First-principles data

In experiments on KSrPS4 (Pnma), the volume is 26.11 Å³/atom (220 K, diffraction). At the r²SCAN+rVV10 level, KSrPS<sub>4</sub> [Pnma] shows a V/N of 26 Å³ per atom.
According to DFT (r2SCAN), RbLiTeO3 [R3m] has a V/N of 19 Å³ per atom.